| crystal | symmetry | case | theory | remark | result | expt. |
|---|---|---|---|---|---|---|
| Cu3N | Pm-3m | +0.8% biaxial strain in the (110) plane | DFT (r2SCAN) | without LO-TO splitting | highest Γ-point phonon frequency 674 cm-1 | Cu3N (cubic anti-ReO3, Pm-3m): highest zone-centre phonon = 629.1 cm⁻¹ (film, FTIR reflectivity and transmissivity) |
| BeCd₂Zn₂Se₅ (beryllium cadmium zinc selenide) | Imm2 | - | DFT (r2SCAN) | - | formation energy per atom -0.79 eV per atom | - |
| V₄N₃ (vanadium nitride) | I4/mmm | - | PBEsol+DMFT | - | largest long-lived d-shell local moment in the paramagnetic state 0.318 Bohr magnetons; largest instantaneous d-shell magnetic moment 1.800 Bohr magnetons; quasiparticle mass enhancement 1.407 | - |
| In₂S₂Se | Imm2 | - | M06-SX | - | computed direct band gap 1.494 eV | - |
| KLuSe2 | P-3m1 | +2% biaxial strain in the (10-10) plane | r²SCAN+D3(BJ)-ATM+SOC | - | mean atomic volume 28.5 Å³/atom | - |
| InAlO₃ (indium aluminum oxide) | R3̄ | - | SCAN | doubtful: it includes the strain energy of another functional's geometry | formation energy per atom -2.59 eV per atom | - |
| SrPb₅Se₆ (strontium lead selenide) | C2/m | - | r²SCAN0 | - | mean atomic volume 29.5 Å³/atom | - |
| strontium hexafluorogermanate (SrGeF₆) | R3̄ | - | DFT (LDA) | - | computed direct band gap 6.146 eV | - |
| La-Cu-Al compound LaCu₂Al₃ | P6/mmm | - | LDA (VWN) | - | computed energy band gap 0.00 eV | - |
| Mo-Cr-Fe compound Mo₂Cr₃Fe | R3̄m | at 12 GPa | DFT-PBEsol | without LO-TO splitting | highest Γ-point phonon frequency 424 cm-1 | - |
| NbPdGe (niobium palladium germanide) | P6̄2m | - | hybrid DFT (HSE06) | - | mean atomic volume 15.7 Å³/atom | - |
| CuAl2-type AgIn₂ | - | - | DFT (r2SCAN) | - | density ρ 8.323 g/cm^3 | - |
| titanium trialuminide (TiAl₃) | Pmmm | - | MS2 | - | electronic density of states near the Fermi level (within about 0.2 eV) 0.500 states/eV per atom | - |
| SiC | Cmmm | +1.6% biaxial strain in the (001) plane | PBEsol+D3(BJ) | - | E(ε) − E(0) 6.216 meV atom⁻¹; avg. in-plane stress (+ = tension) 4.316 GPa | - |
| ZnNbF₆ (zinc niobium fluoride) | P312 | (0001)-plane biaxial strain: +0.8% | PET-OMAD-S (machine-learned potential) | - | mean atomic volume 13.1 Å³/atom | - |
| Sn₃Si₆C | Cm | - | DFT (r2SCAN) | - | max. Γ phonon freq. (computed cell) 565.0 cm-1 | - |
| CdScGaSe2Te2 | C2 | - | MACE-MPA-0 (machine-learned potential) | - | polycrystalline shear modulus in the Voigt-Reuss-Hill approximation 10.41 GPa; E_VRH 27.11 GPa; Poisson's ratio (Voigt–Reuss–Hill average) 0.302; polycrystalline longitudinal sound velocity 2.809 km/s; polycrystalline shear wave velocity 1.496 km/s; Debye temperature Θ_D from the average sound velocity 155.7 K | - |
| Ta-Nb-W-Zn compound TaNbWZn | I4/mmm | - | PET-OMat-S (machine-learned potential) | - | mean atomic volume 16.8 Å³/atom | - |
| CaNi₂B₂ (calcium nickel boride) | C2/c | - | DFT-PBEsol | - | mean atomic volume 11.9 Å³/atom | - |
| Rh-Sn compound RhSn | P6₃/mmc | - | hybrid DFT (HSE06) | - | electronic density of states near the Fermi level (within about 0.2 eV) 0.295 states/eV per atom | - |
| Ba2CoZnO2Se2 | P3m1 | on the lattice of Sr2CoZnO2Se2 | hybrid DFT (HSE06) | - | largest local magnetic moment (spin contribution) 2.434 Bohr magnetons | - |
| Mg-Cu-Zn compound Mg₄CuZn | I422 | - | DFT-PBEsol | - | electronic density of states near the Fermi level (within about 0.4 eV) 0.352 states/eV per atom | - |
| CuAu-ordered InGaP₂ | - | - | OFR2 | - | mean atomic volume 22.6 Å³/atom | - |
| Ca2MgRu2 | Immm | - | DFT (r2SCAN) | - | mean atomic volume 21.9 Å³/atom | - |